r²SCAN+U run on blossite (copper pyrovanadate) finished: net magnetic moment μ = 0.0 Bohr magnetons per atom
r²SCAN+rVV10 run on CsInSe2 (C2/c) finished: formation energy per atom = -1.2 eV/atom
r²SCANh run on BiTa3O10 (Pmm2, #25) finished: formation energy per atom = -2.4 eV/atom
r2SCAN run on RaNiO3 (P63/mmc, #194), temperature: 300 finished: r2SCAN Boltzmann-transport lattice thermal conductivity κl along the best-conducting direction at 300 K = 58.19 W/(m K), average lattice thermal conductivity κL at 300 K without isotope scattering (Boltzmann transport equation, r2SCAN) = 23.03 W/(m K), four-phonon scattering fraction for heat-carrying modes at 300 K from the Boltzmann transport equation with r2SCAN = 12.0 %, phonon MFP at 50% of cumulative κL at 300 K from the Boltzmann transport equation with r2SCAN = 41.0 nm, lattice contribution to the thermal conductivity along a at 300 K (Boltzmann transport, r2SCAN functional) = 3.14 W/(m K), lattice thermal cond. κ_latt ∥ b (T = 300 K, r2SCAN, Boltzmann eq.) = 3.14 W/(m K)
r2SCAN run on ZrMo2 Laves phase finished: formation energy per atom = -0.1 eV/atom; vs experiment: formation enthalpy -17.4 kJ/mol (powder, high-temperature direct synthesis calorimetry)
r²SCAN+rVV10 run on (ClF2)(PF6) (C2/c, #15) finished: formation energy per atom = -2.0 eV/atom; vs experiment: (ClF2)(PF6) (phase not stated): formation enthalpy -436.7 kcal/mol (298 K)
rev-vdW-DF2 run on InGa3 (Pm-3m) finished: net magnetic moment μ = 0.0 Bohr magnetons per atom
r2SCAN run on PdPtSe2 (110) surface (P42/m, #84) finished: surface formation energy = 0.8 J m⁻²
linear response in r²SCAN run on Zr6NbN8 (Cm, #8) finished: electron-phonon coupling parameter λel-ph = 0.57
r2SCAN run on ordered Sn0.5Ge0.25Si0.25 (P63mc, #186) finished: bulk modulus B = 59 GPa
r2SCAN run on ZrNbN2 (P63/mmc, #194) finished: formation energy per atom = -1.5 eV/atom
r²SCAN+rVV10 run on Nb2Ru4CdSn (I41/amd) (remark: without spin-orbit coupling) finished: calculated VBM–CBM gap = 0.0 eV
PBEsol run on Ca3B7C13 (Pmm2, #25) finished: D_calc = 2.23 g/cm^3, energy relative to competing phases = 64 meV/atom, DOS(EF) = 0.19 per eV per atom
r2SCAN run on MnCu2 (I4/mmm, #139) finished: mean atomic volume = 13 A^3/atom
r2SCAN run on TlCuSb2Te4 (R3m, #160), carriers: holes, per-atom: 0.05 finished: r2SCAN-calculated critical temperature for superconductivity at a hole doping level of 0.05 per atom = 0.7 K, superconducting critical temperature Tc at a hole doping of 0.05 per atom (anisotropic theory, r2SCAN) = 0.7 K, EPC constant λ at a p-type doping level of 0.05 holes/atom (r2SCAN) = 0.53, logarithmic average phonon frequency ω_log at 0.05 holes per atom in r2SCAN = 4.8 meV
r2SCAN run on Cs2NdReN4 (Pmn21, #31) finished: mean atomic volume = 22 A^3/atom
PBEsol run on ScTiN2 (I41/amd, #141) finished: mean atomic volume = 10 A^3/atom
r²SCAN+U run on UWO6 (R-3, #148) finished: static k value = 154
r²SCAN+rVV10 run on (NO2)SbF6 (nitronium hexafluoroantimonate) (Cmmm, #65), (101) surface plane finished: surface formation energy = 0.3 J m⁻²
r2SCAN run on Ba2Ni2Cu (Cmce, #64) finished: mean atomic volume = 23 A^3/atom
r2SCAN run on Cd3InAsSe2S (Pmm2, #25) finished: bulk modulus B = 54 GPa
r²SCAN+U run on NiTa2O6 (Pbcn) finished: Γ-point spin-phonon shift = 1 cm-1, lowest Γ-point optical phonon frequency across both magnetic orders = 28 cm-1
r2SCAN run on MoTcB4 (Pmmn, #59) finished: formation energy per atom = -0.4 eV/atom
Boltzmann equation in PET-MAD, on a structure that the potential relaxed and DFT didn't run on Cu2Pt4SiB2S10 (P2221), temperature: 300 finished: MLIP-BTE ⟨κ_lat⟩ at 300 K = 11.75 W/(m K), MLIP-BTE lattice thermal conductivity κL in the best-conducting direction at 300 K = 15.43 W/(m K), lowest principal lattice thermal conductivity (LTC) at 300 K from a phonon BTE calculation with a machine learning potential (MLP) = 4.83 W/(m K), κph anisotropy ratio (max/min, 300 K, MLFF + BTE) = 3.19, direction-averaged LTC in the isotopically pure limit at 300 K (MLP-based phonon BTE) = 12.03 W/(m K), average phonon linewidth as a percentage of frequency at 300 K from a BTE calculation with a machine learning potential (MLP) = 0.96 %
r2SCAN run on Zr2CoNiGeSb (I212121, #24) finished: bulk modulus B = 146 GPa
r2SCAN run on BePd2S3 (I-4m2, #119) finished: D_calc = 5.07 g/cm^3, energy relative to competing phases = 18 meV/atom, cohesive energy Ec = 4.17 eV/atom
r²SCANh, of the electrons alone, at long wavelengths run on cubic PbZrO3 (Pm-3m) finished: birefringence Δn = 0.000, refractive index = 2.412; vs experiment: PbZrO3 (Pbam): refractive index 2.18 (at 589 nm, middle principal value)
PBEsol run on SrCu2Ga (10-17) surface (R-3m, #166) finished: surface formation energy = 1.0 J m⁻²
HSE06 run on Na2CaSiS4 (P21212, #18) finished: net magnetic moment μ = 0.0 Bohr magnetons per atom
r2SCAN run on LiPd2Ag2 (P63/mmc, #194) finished: net magnetic moment μ = 0.0 Bohr magnetons per atom
HSE06 run on LiAg3Si2O6 (P21, #4) finished: calculated Eg^dir = 2.53 eV
r²SCAN+rVV10 run on ordered GeTe0.5S0.5 (R3m, #160) finished: formation energy per atom = -0.1 eV/atom